{"formula": "C6H8Cl2N2Pd", "sg": "P2/c", "xc": "rVV10", "cell volume per atom [Å3/atom]": 11, "expt.": "volume = 11.60 Å³/atom (296 K, diffraction)"}
{"formula": "Sr2MoO5", "sg": "I4mm", "case": "at the lattice parameters of Ba2MoO5", "xc": "AM05", "calculated min. direct gap [eV]": 3.375}
{"formula": "Hg2PoTe", "sg": "P4/mmm", "case": "+2% [110] uniaxial strain", "xc": "r2SCAN+SOC", "cell volume per atom [Å3/atom]": 30}
{"formula": "ScPd6Sn2", "sg": "P-62m", "xc": "LDA", "average DOS within approximately ±0.2 eV of the Fermi level [states/eV per atom]": 0.309}
{"formula": "Ca2LaNaSe4", "sg": "Cmmm", "xc": "PET-OMAD-S (machine-learned potential)", "G_H [GPa]": 22.19, "E_Hill [GPa]": 56.56, "Voigt-Reuss-Hill Poisson ratio ν_VRH": 0.275, "longitudinal sound speed in the polycrystalline material [km/s]": 4.042, "aggregate shear-wave velocity V_S [km/s]": 2.252, "Debye temperature from elastic constants [K]": 250.5}
{"formula": "AgCd2GaS4", "sg": "Pmn21", "case": "-4.5% (001) biaxial strain, out-of-plane dimension fixed", "xc": "GLLB-SC", "effective mass of electrons [m0]": 0.18}
{"formula": "RhNiSi3Ge", "sg": "P2/m", "xc": "optPBE-vdW", "remark": "doubtful: it includes the strain energy of another functional's geometry", "energy difference ΔE with respect to the Pm ordered configuration [meV/atom]": 15.50}
{"formula": "LiCoF4", "sg": "Cmmm", "xc": "CHGNet 0.3.0 (machine-learned potential)", "remark": "not the ground state", "G_H [GPa]": 15.40, "E_Hill [GPa]": 39.89, "maximum phonon frequency at Γ (simulation cell) [cm⁻¹]": 427.1, "Voigt-Reuss-Hill Poisson ratio ν_VRH": 0.295, "longitudinal sound speed in the polycrystalline material [km/s]": 3.893, "aggregate shear-wave velocity V_S [km/s]": 2.099}
{"formula": "h-boron nitride", "sg": "P63/mmc", "xc": "GW (G₀W₀@PBEsol)", "calculated energy gap [eV]": 5.1, "expt.": "band gap = 6.4 eV (hexagonal, approximate)"}
{"formula": "PdCuAsO", "sg": "P4/nmm", "xc": "PBEsol+DMFT", "maximum long-time d-shell magnetic moment in the paramagnetic phase [Bohr magnetons]": 0.392, "largest equal-time local magnetic moment of any d shell [Bohr magnetons]": 0.862, "quasiparticle mass renormalization": 1.769}
{"formula": "Ti4TaAl5", "sg": "P4/mmm", "case": "(001) in-plane biaxial strain of +1.6%", "xc": "MACE-MPA-0 (machine-learned potential)", "energy difference ΔE with respect to the unstrained lattice [meV/atom]": 4.577, "average in-plane stress (σ_xx + σ_yy)/2 (tensile > 0) [GPa]": 2.751}
{"formula": "Sc4BiS3", "sg": "I4/mmm", "case": "+1% uniaxial strain along [110]", "xc": "PBEsol", "cell volume per atom [Å3/atom]": 20}
{"formula": "NbMn2Ga", "sg": "Fm-3m", "case": "on the lattice of MoMn2Ga", "xc": "r2SCAN", "average DOS within approximately ±0.2 eV of the Fermi level [states/eV per atom]": 0.641, "average electron speed at the Fermi level [10⁵ m/s]": 3.770, "spin polarization near the Fermi level [%]": 2.34, "G_H [GPa]": 62.21, "E_Hill [GPa]": 159.9, "elastic modulus C11 [GPa]": 162.7}
{"formula": "W8Re", "sg": "I4/mmm", "case": "on the lattice of Nb8Re", "xc": "r2SCAN", "calculated energy gap [eV]": 0.0}
{"formula": "post-perovskite magnesium metagermanate", "case": "pressure: 4 GPa", "xc": "r2SCAN", "m_h* (harmonic average over directions) [m0]": 1.672}
{"formula": "SrPdS2O", "sg": "Cmcm", "xc": "PBEsol+DMFT", "maximum long-time d-shell magnetic moment in the paramagnetic phase [Bohr magnetons]": 0.157, "largest equal-time local magnetic moment of any d shell [Bohr magnetons]": 0.959, "quasiparticle mass renormalization": 1.131}
{"formula": "LiFeF6", "sg": "R-3", "xc": "HSE06", "magnetic moment [Bohr magnetons per atom]": 0.4}
{"formula": "Sc3Ni2Ag3", "sg": "P-62m", "xc": "PBEsol", "calculated energy gap [eV]": 0.0}
{"formula": "La2In2O4I3Br", "sg": "I4mm", "xc": "r2SCAN+D3(BJ)", "cell volume per atom [Å3/atom]": 24}
{"formula": "SrMg2Ti2O7", "sg": "P1", "xc": "HSE06", "enthalpy of formation [eV atom⁻¹]": -3.1}
{"formula": "Ti4MnPd3", "sg": "P4/mmm", "xc": "PBEsol", "enthalpy of formation [eV atom⁻¹]": -0.5}
{"formula": "CsLaSn2O6", "sg": "P4/mmm", "xc": "r2SCAN", "enthalpy of formation [eV atom⁻¹]": -2.3}
{"formula": "phenanthrene (C14H10)", "case": "pressure: 2 GPa", "xc": "HSE06+D3", "unit-cell edge length a [Å]": 8.058, "lattice parameter b [Å]": 5.693, "lattice parameter c [Å]": 9.016, "crystal density [g/cm^3]": 1.439, "average nearest-neighbor distance [Å]": 1.134, "smallest first-neighbour distance of hydrogen [Å]": 1.078, "expt.": "C14H10 (P21): a = 8.458, b = 6.164, c = 9.482 Å (synchrotron powder X-ray diffraction, on the paper's own axes)"}
{"formula": "Al6Si5", "sg": "R-3c", "case": "on the lattice of Al6Ge5", "xc": "HSE12", "calculated min. direct gap [eV]": 1.351}